Calculated properties

crystal  symmetry  system  experimental value  theory  remark  result
Hf₃ZrO₈  P-42m  In_{Zr} center, 1 out of 4  -  r²SCAN  -  computed widest DOS gap near the Fermi level EF 4.893 eV; computed HOMO-LUMO gap 0.000 eV
W₄SSe₇  Pm  -  -  rVV10  -  computed widest DOS gap near the Fermi level EF 0.893 eV; computed HOMO-LUMO gap 0.893 eV
GeSi₂  P1  -  -  r²SCAN  -  computed widest DOS gap near the Fermi level EF 0.670 eV; computed HOMO-LUMO gap 0.670 eV
Be₄Se₃S  P-43m  -  -  HSE06@PBE  -  computed widest DOS gap near the Fermi level EF 3.469 eV; computed HOMO-LUMO gap 3.469 eV
ZnSiN₂  R3m  B_{Si} center, 14.3% B-doped  -  GGA-PBEsol  -  computed widest DOS gap near the Fermi level EF 1.138 eV; computed HOMO-LUMO gap 0.000 eV
cubic BSb  -  Si_{B} center, 1 out of 16  -  GGA-PBE  -  computed widest DOS gap near the Fermi level EF 0.385 eV; computed HOMO-LUMO gap 0.000 eV
Bi₂O₂S  I4/mmm  P_{O} center, 1 out of 10  -  WC  -  computed widest DOS gap near the Fermi level EF 0.354 eV; computed HOMO-LUMO gap 0.000 eV
Hf2S3Se  P3m1  -  -  HSEsol  -  computed widest DOS gap near the Fermi level EF 1.131 eV; computed HOMO-LUMO gap 1.131 eV
ZrHfO4  P-4m2  neutral Hf-on-Zr antisite, under +1% of biaxial strain in the (001) plane, 24-atom cell  -  HSE06@PBE  -  computed widest DOS gap near the Fermi level EF 6.153 eV; computed HOMO-LUMO gap 6.153 eV
InAlPAs  P3m1  neutral In vacancy, 36-atom cell  -  HSE06+D3(BJ)  -  computed widest DOS gap near the Fermi level EF 0.753 eV; computed HOMO-LUMO gap 0.000 eV; maximum local spin moment 0.127 Bohr magnetons
La₃CuGeSe₇  P6₃  neutral V_{Se} center (site 3 of 3), supercell size: 24 atoms  undoped La3CuGeSe7 (hexagonal, P63): band gap 2.0 eV (approximate value)  vdW-DF-C09  -  computed widest DOS gap near the Fermi level EF 1.259 eV; computed HOMO-LUMO gap 1.259 eV
Ge₄Si₃  Cm  -  -  PBE0@PBE  -  computed widest DOS gap near the Fermi level EF 1.567 eV; computed HOMO-LUMO gap 1.567 eV
ZnSb₂O₄  P4₂/mbc  neutral V_{O} center (next to 2 Sb and 1 Zn), supercell size: 28 atoms  -  revPBE  -  computed widest DOS gap near the Fermi level EF 1.185 eV; computed HOMO-LUMO gap 1.185 eV
GeSi3O8  Cmmm  -  -  HSE06@PBE  -  computed widest DOS gap near the Fermi level EF 5.935 eV; computed HOMO-LUMO gap 5.935 eV
LaYO3  P-3m1  Ba substituting for La, 1 in 6  -  HSEsol  -  computed widest DOS gap near the Fermi level EF 4.688 eV; computed HOMO-LUMO gap 0.000 eV; total magnetic moment per cell 1 Bohr magnetons; maximum local spin moment 0.198 Bohr magnetons
delafossite CuScO₂  R-3m  neutral V_{O} center, supercell size: 28 atoms  undoped CuScO2 (3-layer polytype, R-3m): optical gap 3.88 eV (powder, UV-vis absorption spectra)  GGA-PBE  -  computed widest DOS gap near the Fermi level EF 1.625 eV; computed HOMO-LUMO gap 1.625 eV
K₂RbCl₃  I4/mmm  -  -  HSE  -  computed widest DOS gap near the Fermi level EF 6.430 eV; computed HOMO-LUMO gap 6.430 eV
ZrO2  Pca21  neutral O vacancy (3-fold site), 24-atom cell  undoped ZrO2 (phase not stated): band gap 5.8 eV  GGA-PBE  -  computed widest DOS gap near the Fermi level EF 2.630 eV; computed HOMO-LUMO gap 0.874 eV
WSSe  P3m1  -  WSSe (P3m1): optical gap 1.9 eV (film, 1 layer, 0 K, photoluminescence)  r²SCAN  -  computed widest DOS gap near the Fermi level EF 0.788 eV; computed HOMO-LUMO gap 0.788 eV
Mg2SnS3  Immm  neutral Sn vacancy, 30-atom cell  -  HSE  -  computed widest DOS gap near the Fermi level EF 1.470 eV; computed HOMO-LUMO gap 0.397 eV
CsH2PO4  P21  -  -  r2SCAN+rVV10  -  computed widest DOS gap near the Fermi level EF 6.026 eV; computed HOMO-LUMO gap 6.026 eV
InGa₅Al₂N₈  I-4m2  neutral Al_{Ga} center (site 1 of 2), supercell size: 32 atoms  -  HSE06@PBE  -  computed widest DOS gap near the Fermi level EF 3.055 eV; computed HOMO-LUMO gap 3.055 eV
TiSn3O8  C222  -  -  r2SCANh  -  computed widest DOS gap near the Fermi level EF 3.867 eV; computed HOMO-LUMO gap 3.867 eV
InGaAlSb₃  Imm2  neutral In_{Ga} center, supercell size: 30 atoms  -  GGA-PBE  -  computed widest DOS gap near the Fermi level EF 0.373 eV; computed HOMO-LUMO gap 0.373 eV
YScAlN₃  P3m1  -  -  HSE  -  computed widest DOS gap near the Fermi level EF 1.327 eV; computed HOMO-LUMO gap 1.327 eV
Ga₂Te₅  I4/m  -  Ga2Te5 (I4/m): smallest direct gap 1.36 eV (film, optical absorption corrected for scattering)  HSE06@PBE  -  computed widest DOS gap near the Fermi level EF 1.556 eV; computed HOMO-LUMO gap 1.556 eV
betaII-Li₃VO₄  -  -  optical gap 3.87 eV (single crystal, UV-visible transmission edge)  HSE  -  computed widest DOS gap near the Fermi level EF 5.532 eV; computed HOMO-LUMO gap 5.532 eV
PbSb2O6-type SrSb₂O₆  -  neutral V_{Sb} center, supercell size: 27 atoms  undoped SrSb2O6 (P-31m): band gap 5.0 eV (powder, optical)  GGA-PBEsol  -  computed widest DOS gap near the Fermi level EF 2.034 eV; computed HOMO-LUMO gap 0.259 eV
SnGe₃Se₂Te₂  Pm  -  -  GGA-PBE  -  computed widest DOS gap near the Fermi level EF 0.329 eV; computed HOMO-LUMO gap 0.329 eV
CdZnS₂  P3m1  Sb_{Cd} center, 25% Sb-doped  -  HSEsol  doubtful  computed widest DOS gap near the Fermi level EF 1.449 eV; total magnetic moment per cell 0.000 Bohr magnetons; maximum local spin moment 0.000 Bohr magnetons
rock salt KI  -  -  band gap 6.2 eV (B1 (NaCl-type))  HSE06@PBE  -  computed widest DOS gap near the Fermi level EF 4.953 eV; computed HOMO-LUMO gap 4.953 eV
InB₅Al₂N₈  I-4m2  neutral In_{Al} center, supercell size: 32 atoms  -  GGA-PBEsol  -  computed widest DOS gap near the Fermi level EF 2.514 eV; computed HOMO-LUMO gap 2.514 eV